Calculated properties

formula	space group	system	measured	functional	remark	result
(100) B31 NiSi surface	-	5.1 Å film	-	PET-OMat-S (machine-learned potential)	-	surface energy σ 1.96 J/m^2
tetragonal LuH2 (lutetium hydride)	I4/mmm, tetragonal	under -2% of biaxial strain in the (001) plane	-	WC	-	near-Fermi-level density of states (DOS, window half-width ≈ 0.4 eV) 0.191 states/eV per atom
tetragonal ZnS (zinc sulfide)	P4_2/mnm, tetragonal	neutral hydrogen interstitial (H_i), 32-atom cell, S-rich	-	PET-OMat-S+D3(BJ) (machine-learned potential)	-	energy of formation 1.50 eV
cubic In4AsN3	P-43m, cubic	neutral fluorine interstitial (F_i), 32-atom cell, from the pure elements	-	PBEsol	-	energy of formation -2.36 eV
InGaZnO4	R3m	P substituting for O (next to 1 Ga and 3 In), 1 in 16	-	PBE	-	maximum local spin moment 0.269 Bohr magnetons
nantokite (CuCl)	-	(110) facet, 7.5 Å film	-	r²SCAN	-	electron affinity 3.43 eV
alpha-GeSe	Pnma	sheet, 2 layers	GeSe (orthorhombic (GeS-type, Pnma)): ionisation energy 5.47 eV (photoemission)	r²SCAN	-	IP 4.69 eV
3R-MoS2	-	2D form, 2 layers	MoS2 (P63/mmc): electron affinity 4 eV	HSE06	doubtful	electron affinity 3.96 eV
trigonal Pt-Cu compound PtCu5	P-3m1, trigonal	-	-	PBEsol	-	near-Fermi-level density of states (DOS, window half-width ≈ 0.2 eV) 0.330 states/eV per atom
tetragonal Nb5Te4 (niobium telluride)	I4/m, tetragonal	neutral native tellurium interstitial (Te_i), 27-atom cell	-	PBEsol	-	max. displacement of host atoms 0.473 angstrom
orthorhombic ordered W0.25Mo0.75S2	Pmm2, orthorhombic	neutral missing sulfur atom (v_S) (site 4 of 4), 24-atom cell	-	optB86b-vdW	-	calculated maximum gap around the Fermi energy 0.208 eV; calculated energy separation between the highest filled and lowest empty states 0.208 eV
beta-InSe	-	2D form, 2 layers	bulk InSe (P63/mmc): band gap 1.28 eV	r2SCAN+D3(BJ)-ATM+SOC	-	calculated minimum vertical band gap 1.516 eV
rhombohedral Cs12O2Br5Cl3	R32, rhombohedral	-	-	SevenNet-0 (machine-learned potential)	-	transverse sound velocity vt of the polycrystalline aggregate 1.139 km s⁻¹; Debye temperature from elastic constants 107.3 K
(11-20) Bi-I surface	-	6.9 Å film	Bi (phase not stated): mean surface energy 0.501 J/m² (509 to 518 K)	PBEsol+D3(BJ)	doubtful: it includes the strain energy of another functional's geometry	surface energy σ 0.73 J/m^2
Cd5ZnO6	P-3m1	neutral O vacancy (site 1 of 3), 36-atom cell	-	PBEsol	-	average outward displacement of the defect's nearest neighbors -0.058 angstrom; max. displacement of host atoms 0.058 angstrom
rhombohedral ordered Mg0.5Zn0.5O	R-3m, rhombohedral	-	-	PBEsol	-	a-axis lattice constant 3.006 angstrom; cell parameter along the c axis 14.62 angstrom